Simulation summary

| formula | symmetry | case | method | remark | highest Γ-point phonon frequency [cm^-1] | experiment |
|---|---|---|---|---|---|---|
| Sb2Te3 | R-3c | - | MACE-MPA-0 (machine-learned potential) | without LO-TO splitting | 139 | Sb2Te3 (rhombohedral, R-3m): highest zone-centre phonon 165 cm⁻¹ (Raman spectroscopy) |
| germanium carbide | P3m1 | pressure: 20 GPa | GFN1-xTB (tight binding) | without LO-TO splitting | 791 | - |
| BeHg2SSe2 | P3m1 | - | PET-OMat-S (machine-learned potential) | without LO-TO splitting | 273 | - |
| Sr2FeO3H | Immm | - | DFT (PBEsol) | doubtful; without LO-TO splitting | 1128 | - |
| Pd4Ir4Si3Ge | I4mm | - | r2SCAN meta-GGA | without LO-TO splitting | 447 | - |
| RuCu3Al4 | P4/mmm | - | HSE12s | without LO-TO splitting | 333 | - |
| Nb2W3Mo4 | P-3m1 | - | DFT (PBEsol) | without LO-TO splitting | 253 | - |
| Sr2PdAg | P4/mmm | - | MACE-MPA-0 (machine-learned potential) | without LO-TO splitting | 120 | - |